First-principles data

Compound & Symmetry & Case & experiment & Functional & Remark & Result \\
\hline
CuGeAsS & Pca21 & - & - & HSE06 & - & computed energy gap 1.01 eV \\
FeCoAl & P3m1 & (10-10) surface & - & r2SCAN & - & surface energy γ 2.40 J/m² \\
Cd$_{3}$Te$_{2}$Se & Cc & - & - & r2SCAN & - & maximum directional lattice thermal conductivity at room temperature from the Boltzmann transport equation with r2SCAN 4.31 W/(m K) \\
Sc2TaCo3 & Cmmm & - & - & r²SCAN+rVV10 & - & ρ 8.27 g cm⁻³; E$_{hull}$ (compound itself excluded from the hull) -10 meV/atom; cohesive energy 5.59 eV/atom; density of states at the Fermi energy 0.33 per eV per atom \\
AgZn$_{2}$AlSe$_{4}$ & I$\bar{4}$2m & - & - & r²SCAN+rVV10 & - & enthalpy of formation -0.76 eV/atom \\
ordered Cd$_{0.5}$Zn$_{0.5}$Te$_{0.75}$Se$_{0.25}$ & C2 & (210) face & - & r2SCAN & - & surface energy γ 0.30 J/m² \\
BiGeTe$_{3}$ & P$\bar{3}$1m & - & - & r²SCAN+rVV10 & - & bulk elastic modulus 24 GPa \\
Nb$_{9}$Co$_{4}$Ge & I4/mcm & - & - & r2SCAN & - & enthalpy of formation -0.15 eV/atom \\
Cd(OH)Cl & P-3m1 & - & - & r2SCAN & - & ε$_{∞}$ 3.31 \\
LaMn$_{2}$Ge$_{2}$ & I4/mmm & - & - & r2SCAN & - & bulk elastic modulus 79 GPa \\
CdBeS$_{2}$ & Pna2$_{1}$ & - & - & HSE06 & - & computed energy gap 3.60 eV \\
Si$_{2}$BAs & I$\bar{4}$2d & (101) face & - & r²SCAN+rVV10 & may be polar & surface energy γ 1.61 J/m² \\
Li$_{4}$ReO$_{5}$ & I4/m & - & - & r2SCAN & - & spectral width of the transparent region above the lowest plasmon frequency 1.18 eV; hyperbolic bandwidth 1.34 eV; CIELAB chroma 11; L* 44; redness (a*) 2; b* (yellowness/blueness) -11 \\
barium nickel trioxide & Pm$\bar{3}$m & - & BaNiO3 (P63mc): volume 13.20 Å³/atom (diffraction) & r2SCAN & - & atomic volume 12.0 Å^3/atom \\
CsCu$_{5}$Se$_{3}$ & Pmma & plane: (0 1 0), donors: 4.5, acceptors: 4.5, bias: 0.3, permittivity: 10.8 & - & Kwant, on bands from HSE06 with spin-orbit coupling & with a chosen permittivity of 10.8 & tunnelling current at a reverse bias of 0.3 V 4.2 log₁₀ of A/cm²; zero-bias tunneling resistance -2.8 log₁₀ of Ω cm²; peak tunnelling current density under forward bias 0.51 log₁₀ of A/cm² \\
CuHg$_{2}$AlTe$_{4}$ & I$\bar{4}$ & - & - & HSE06 & - & enthalpy of formation -0.40 eV/atom \\
Y$_{2}$Al$_{2}$Ge$_{3}$ & C2/m & (20$\bar{1}$) face & - & r2SCAN & - & surface energy γ 0.94 J/m² \\
K$_{2}$AuSb & Cmcm & - & - & strained cells' levels (r²SCAN, without spin-orbit coupling) & - & electron deformation potential 1.3 eV \\
PaZr & P4/mmm & - & - & r2SCAN & - & enthalpy of formation 0.14 eV/atom \\
chalcopyrite lithium aluminum ditelluride & - & - & - & PBEsol, with HSE06's band energies & - & electron mobility weighted by the density-of-states effective mass to the power 3/2 49 cm2/V·s; c-axis electron mobility 130 cm2/V·s \\
Sc$_{2}$InS$_{4}$ & C2/m & (100) face & - & r2SCAN & - & surface energy γ 0.43 J/m² \\
SnSb3 & R-3m & - & - & r2SCAN & - & elastic shear modulus 18 GPa; Young's modulus 46 GPa \\
V$_{5}$Cr & Cmmm & - & - & revTPSS & - & enthalpy of formation -0.02 eV/atom \\
NaGaTe2 & I4/mcm & - & - & r²SCAN+rVV10, quasi-harmonic to first order & - & (∂P/∂T)_V at room temperature (r2SCAN) 2.22 MPa/K; mode-averaged Grüneisen parameter at room temperature calculated with the r²SCAN functional 1.57; r2SCAN-calculated average linear thermal expansivity at room temperature 28.8 10⁻⁶/K \\